First-principles data

Q: What does PBEsol give for GeSi₂N₄ (Cc) (remark: doubtful)?
A: The mh* (harmonic average over directions) is 1.374 m₀.

Q: What does HSE06 give for a freestanding sheet of vanadium zirconium selenide (VZrSe₄) (remark: doubtful: this k-mesh is coarse for a metal)?
A: The work function φ is 6.0 eV.

Task: estimate the HSE06 result for Hg3Bi2 (P-3m1).
Answer: calculated VBM–CBM gap 0.0 eV

Q: What does PBE give for B20 RuSi?
A: The GH is 100.7 GPa, the isotropic Young's modulus in the Voigt–Reuss–Hill (VRH) scheme is 259.9 GPa, the elastic stiffness coefficient c11 is 292.8 GPa, the elastic stiffness coefficient c12 is 163.3 GPa and the elastic stiffness coefficient c44 is 135.4 GPa.

Q: What does r2SCAN give for intermetallic FePd₂PtNi₄ (P4mm) (+0.75% axial strain in the [001] direction)?
A: The net magnetization is 0.9 Bohr magnetons per atom.

Q: What does rSCAN give for a freestanding sheet of cadmium oxide (CdO) (both in-plane lattice constants changed by +1.2%) (remark: doubtful)?
A: The strain energy is 6.659 meV atom⁻¹ and the average in-plane stress (tensile positive) is 1.768 N/m.

Task: estimate the r2SCAN result for aluminum gallium phosphide (AlGa₃P₄) (P-43m) ((001) plane strained biaxially by +2.4%).
Answer: V/N 21 A^3/atom

Q: What does SevenNet-l3i5 (machine-learned potential) give for HgAlInO2Se2 (C2) (remark: without LO-TO splitting)?
A: The top zone-centre optical mode is 735 cm⁻¹.

Task: estimate the AM05 result for a freestanding sheet of lead oxide (PbO) (both in-plane lattice constants changed by -0.5%).
Answer: calculated minimum direct band gap 2.604 eV

Q: What does PBEsol give for Sr3LaSi8 (R32)?
A: The D(E) averaged from about 0.4 eV below to about 0.4 eV above EF is 0.369 states/eV per atom.

Task: estimate the r2SCAN result for zirconium titanium silicide (ZrTiSi₄) (F222).
Answer: V/N 15 A^3/atom

Task: estimate the PBE result for NaS (Pm-3m) (remark: doubtful: it includes the strain energy of another functional's geometry).
Answer: relative energy E_rel (reference: P63/mmc structure) 374.8 meV atom⁻¹

Task: estimate the r2SCAN+D3(BJ) result for RuO4 (C2/c) (-1.6% uniaxial strain along [001]).
Answer: maximum first-shell bond length around oxygen 1.689 angstrom and mean lateral strain ε_lat 0.415 %

Task: estimate the PBE result for hafnium oxide (HfO₂) (P4₂/nmc) (ε_biax = +4.5% in the (001) plane, all other strains zero) (remark: doubtful).
Answer: mh* (harmonic average over directions) 1.376 m₀

Task: estimate the PET-OMat-S (machine-learned potential) result for intermetallic ZnCo (Pm-3m).
Answer: incompressibility 152 GPa

Q: What does r2SCAN give for NbSSe (R3m)?
A: The D(E) averaged from about 0.2 eV below to about 0.2 eV above EF is 0.857 states/eV per atom and the mean Fermi velocity ⟨vF⟩ is 2.377 10⁵ m/s.

Task: estimate the rVV10 result for WMoTe4 (P-6m2) (+1.6% uniaxial strain along [1-100], other dimensions held).
Answer: mean NN distance 2.769 angstrom, d_min(W–first shell) 2.771 angstrom and maximum first-shell bond length around tungsten 2.781 angstrom

Q: What does MACE-MPA-0 (machine-learned potential) give for SnGeO₃ (Cm)?
A: The incompressibility is 43 GPa.

Task: estimate the PBE result for Si₃As₄ (P6₃/m).
Answer: theoretical density 3.568 g/cm³, mean NN distance 2.407 angstrom, lattice parameter a 10.23 angstrom, lattice parameter c 3.946 angstrom and mean distance between the arsenic site and the 3 closest atoms 2.419 angstrom

Q: What does MACE-MPA-0+D3(BJ) (machine-learned potential) give for 3C-SiC (ε_biax = -3% in the (001) plane, all other strains zero) (remark: without LO-TO splitting)?
A: The top zone-centre optical mode is 821 cm⁻¹.
When unstrained SiC (3C (zinc blende), F-43m) is measured, the highest zone-centre phonon is 797.5 cm⁻¹ (292 K, FTIR reflectance).

Q: What does PBEsol give for rutile-type ZrO₂ (P4₂/mnm) ((001) plane strained biaxially by -0.75%)?
A: The lowest optical-branch frequency at the BZ center (negative for an imaginary mode) is 99.47 cm⁻¹, the average ε∞ is 5.163, the direction-averaged n(0) is 2.272 and the optical birefringence (extraordinary minus ordinary) is 0.138.
Measurements on unstrained ZrO2 (baddeleyite, P21/c) find a size of the birefringence of 0.07 (single crystal, at 589 nm). Measurements on unstrained ZrO2 (phase not stated) find an electronic permittivity of 4.8 (refractive index squared) and a refractive index of 2.1 (at 633 nm).

Q: What does PBE0@PBE give for cesium mercury oxide (Cs₂HgO₂) (I4/mmm) ((001) plane strained biaxially by -2%)?
A: The calculated minimum direct band gap is 4.349 eV.

Q: What does LAK give for intermetallic IrAl₃ (R-3m) ([1-100] axis strained by -2.4%, remaining dimensions unchanged)?
A: The D(E) averaged from about 0.2 eV below to about 0.2 eV above EF is 0.342 states/eV per atom.

Q: What does r2SCAN give for In5P4As (R3m) (+4.5% shear strain between [0001] and [1-100])?
A: The mean NN distance is 2.563 angstrom, the d_min(As–first shell) is 2.599 angstrom and the maximum first-shell bond length around arsenic is 2.639 angstrom.

Q: What does PET-MAD-S 1.6 (machine-learned potential) give for HgPbTe2 (P4/mmm)?
A: The lowest optical-branch frequency at the BZ center (negative for an imaginary mode) is 14.57 cm⁻¹.

Q: What does PBE0@PBE give for BiPTa2O4Te4 (Cm) (remark: doubtful: the step to a band edge, which was taken from another method's bands, may not hold here)?
A: The calculated VBM–CBM gap is 1.4 eV.

Task: estimate the MACE-MPA-0 (machine-learned potential) result for gallium aluminum oxide (GaAlO₃) (R-3) ((10-10) plane strained biaxially by -1.2%).
Answer: V/N 9 A^3/atom

Task: estimate the MACE-MPA-0 (machine-learned potential) result for Ru3Ni2 (P-3m1).
Answer: formation enthalpy 0.6 eV per atom

Task: estimate the LDA result for Mg2TeS (P-4m2).
Answer: calculated minimum direct band gap 1.565 eV

Q: What does PBE give for a freestanding sheet of SnBiSbTe₄?
A: The mean in-plane stiffness (2D Young's modulus) is 73.18 N/m.

Q: What does r2SCAN+rVV10 give for Ti4Ta3VC8 (C2/m) (remark: doubtful: it includes the strain energy of another functional's geometry)?
A: The formation enthalpy is -0.9 eV per atom.

Q: What does PBEsol give for intermetallic CoAgAl₂ (P4/mmm) (ε_biax = -3.6% in the (001) plane, all other strains zero) (remark: without LO-TO splitting)?
A: The top zone-centre optical mode is 376 cm⁻¹.